First-principles data

[TPSS] zinc-blende HgSe [F-43m, cubic], (1 1 0) slab, d_slab = 6.6 Å: calculated min. direct gap = 0.774 eV; vs observed: bulk HgSe (F-43m): band gap 0.0 eV (zero-gap material)
[DFT-HSE06] alpha-SnSe [Pnma, orthorhombic], 2D form, number of layers: 2: calculated min. direct gap = 1.427 eV; vs observed: bulk SnSe (Pnma): smallest direct gap 1.3 eV (bulk)
[DFT-r2SCAN] Cl1 K1, (0 0 1) slab, d_slab = 6.2 Å: calculated min. direct gap = 5.794 eV; vs observed: bulk Cl1 K1 (rock-salt, Fm-3m): band gap 8.5 eV (approximate)
[DFT (LDA)] Bi1 S3 Sb1 [Cm, monoclinic], 2D form, number of layers: 2: calculated min. direct gap = 0.679 eV
[PBE0@PBE] corundum-type Ga2O3: calculated min. direct gap = 5.325 eV; vs observed: smallest direct gap 5.3 eV (α (corundum))
[DFT-HSE06] rock-salt BaTe, (1 1 0) slab, d_slab = 4.9 Å: calculated min. direct gap = 3.154 eV
[DFT-r2SCAN] Al1 In1 P2 [P3m1, trigonal], (11-20) slab, d_slab = 14.0 Å: calculated min. direct gap = 2.030 eV; vs observed: Al0.5In0.5P (alloy, F-43m): smallest direct gap 2.61 eV (film, 6e+17 carriers per cm³, p-type cladding layer in laser structure, photoreflectance)
[rev-vdW-DF2] S3 Se1 Sn4 [Pm, monoclinic], 2D form, 1-layer: calculated min. direct gap = 1.124 eV; vs observed: SnS0.75Se0.25 (alloy, orthorhombic, Pnma): smallest direct gap 1.2 eV (film, UV-Vis transmission)
[PBE0@PBE] Hf3 S4 Se4 Zr1 [P3m1, trigonal]: calculated min. direct gap = 2.121 eV
[HSE06@PBE] Ga3P2As [P3m1], (11-20) surface, 3.9 Å film: calculated min. direct gap = 2.681 eV
[DFT-PBEsol] monoclinic NaOH, (0 1 0) slab, d_slab = 6.7 Å: calculated min. direct gap = 2.793 eV
[DFT-PBE] SiO2, (001) film, about 9 Å thick, with S for the outermost O: calculated min. direct gap = 2.890 eV
[HSE06@PBE] vacancy-ordered double perovskite Cs2ZrI6, (1 1 1) slab, d_slab = 6.7 Å: calculated min. direct gap = 3.295 eV
[DFT-r2SCAN] Ge5 Si1 [I-4m2, tetragonal], (1 0 0) slab, 8.0 Å film with H-terminated surfaces: calculated min. direct gap = 1.429 eV
[DFT-PBEsol] Al1 N2 Y1 [R-3m, rhombohedral], (11-20) slab, d_slab = 4.8 Å: calculated min. direct gap = 0.432 eV
[HSE03] Pb3 S1 Te2 [P-3m1, trigonal], (10-10) slab, d_slab = 7.8 Å: calculated min. direct gap = 0.971 eV
[DFT (LDA)] InSc2N3 [P-3m1]: calculated min. direct gap = 2.009 eV
[PBE0@PBE] Cd1 Mo1 O6 Te1 [P-42_1m, tetragonal]: calculated min. direct gap = 5.418 eV; vs observed: band gap 3.59 eV (tetragonal)
[DFT-HSE06] Al1 As1 Ga1 Sb1 [P3m1, trigonal], (11-20) slab, d_slab = 8.3 Å: calculated min. direct gap = 1.982 eV
[HSE06@PBE] Zn2SeTe [P3m1], (11-20) surface, 8.4 Å film: calculated min. direct gap = 2.619 eV; vs observed: bulk ZnSe0.5Te0.5 (alloy, F-43m): band gap 2.3 eV
[HSE06@PBE] 2H-ZnS, (11-20) slab, d_slab = 3.8 Å: calculated min. direct gap = 4.314 eV; vs observed: bulk ZnS (2H, P63mc): band gap 3.91 eV (2 K, gap at Gamma)
[DFT-PBE] In1 Li1 O2 [I4_1/amd, tetragonal], (0 0 1) slab, d_slab = 4.6 Å: calculated min. direct gap = 1.128 eV
[DFT (LDA)] Ga1 In1 Se2 [R3m, rhombohedral] (remark: doubtful: the gap is so narrow that the bands may be crossed or inverted): calculated min. direct gap = 0.143 eV
[HSE06@PBE] Mg2 S3 Zn1 [P-3m1, trigonal], (11-20) slab, d_slab = 7.3 Å: calculated min. direct gap = 2.663 eV
[DFT (LDA)] In1 Sb1 Se1 Te2 [R3m, rhombohedral], 2D form, 1-layer: calculated min. direct gap = 0.660 eV
[HSE06+D3(BJ)] SrCaO2 [P-6m2], (11-20) surface, 6.8 Å film: calculated min. direct gap = 1.821 eV
[DFT-r2SCAN] zinc-blende SiGe, (1 1 0) slab, 3.9 Å film with H-terminated surfaces: calculated min. direct gap = 2.434 eV
[DFT-r2SCAN] Be3 S2 Te2 Zn1 [R3m, rhombohedral], (11-20) slab, d_slab = 5.8 Å: calculated min. direct gap = 1.981 eV
[HSE06@PBE] In2 S1 Se1 [Pmn2_1, orthorhombic], (1 0 0) slab, d_slab = 6.1 Å: calculated min. direct gap = 1.382 eV
[HSEsol] In1 N1, (11-20) slab, d_slab = 9.0 Å: calculated min. direct gap = 1.119 eV; vs observed: bulk In1 N1 (P63mc): band gap 0.7 eV (approximate)
[HSE06@PBE] Cd2 Cl6 Mg1 [P-31m, trigonal], 2D form, 1-layer: calculated min. direct gap = 5.604 eV
[DFT-HSE06] rock-salt BaS, (1 1 0) slab, d_slab = 6.7 Å: calculated min. direct gap = 2.017 eV; vs observed: bulk BaS (NaCl structure, Fm-3m): smallest direct gap 3.94 eV (2 K, at X)